Simulation summary

Q: What does PET-OMat-S (machine-learned potential) give for Cu2ZnSnSeTe3 [Cm] (remark: without LO-TO splitting)?
A: The highest Γ-point phonon frequency is 192 cm⁻¹.

Task: estimate the r²SCAN result for CdSb-type zinc monoarsenide (ε_[010] = -0.8%, uniaxial).
Answer: V/N 19 Å³ per atom
In the lab, unstrained ZnAs (Pbca) shows a volume of 19.46 Å³/atom (100 K, diffraction).

Q: What does GGA-PBEsol give for LiAgZnSiSe3Te [P1] (remark: doubtful)?
A: The hole conductivity effective mass (directional harmonic mean) is 0.634 mₑ.

Task: estimate the HSE result for orthorhombic TaNb₅As₂P₄ [Imm2, No. 44] ((001) plane strained biaxially by -3%, remaining dimensions unchanged).
Answer: computed energy band gap 0.0 eV

Q: What does r2SCAN+D3(BJ)-ATM give for orthorhombic In₃GaP₄ [Amm2, No. 38] (remark: doubtful)?
A: The average electronic part of the relative permittivity is 8.977 and the long-wavelength index of refraction (isotropic average) is 2.996.

Task: estimate the HSE result for Heusler Zr₂TiAl.
Answer: magnetic moment per atom 0.7 Bohr magnetons per atom

Task: estimate the WC result for Ba3Ag2Cd2As4 [P-3m1].
Answer: formation energy per atom -0.8 eV atom⁻¹

Task: estimate the r²SCAN result for monoclinic K₃RbGe₂As₄ [Cm, No. 8] (remark: without LO-TO splitting).
Answer: highest Γ-point phonon frequency 271 cm⁻¹

Q: What does DFT-LDA give for cubic Sr₄Cd [Pm-3m, No. 221]?
A: The DOS within ~0.2 eV of E_F is 1.472 states/eV per atom.

Task: estimate the r²SCAN result for Y3Ni2Au [P4/mmm] (on the lattice of Y3Ni2Cu).
Answer: average nearest-neighbor distance 2.923 Å and average of the 8 shortest interatomic distances from the Au site 3.036 Å

Task: estimate the HSE result for tetragonal Cs₃RbTe₂ [P-4m2, No. 115].
Answer: effective mass of electrons 0.33 mₑ

Task: estimate the HISS result for cubic MgScPtRh [F-43m, No. 216].
Answer: lowest ω_opt(Γ) (< 0 if imaginary) 146.7 cm⁻¹

Task: estimate the TM result for tetragonal Al₆As₅Sb [P-4m2, No. 115].
Answer: V/N 24 Å³ per atom

Task: estimate the EAM (force field) result for orthorhombic Ta₃Ag₂ [Fmmm, No. 69] (remark: doubtful: it relaxed to a cell whose proportions differ from the given one's by over 8%).
Answer: highest phonon frequency at q = 0 for the cell used in the calculation 166.7 cm⁻¹

Q: What does HSEsol give for Ti2S [P63/mmc]?
A: The DOS within ~0.2 eV of E_F is 0.415 states/eV per atom.

Task: estimate the SOGGA result for W3Te4 [P63/m] (+3% uniaxial strain along [1-100]).
Answer: V/N 23 Å³ per atom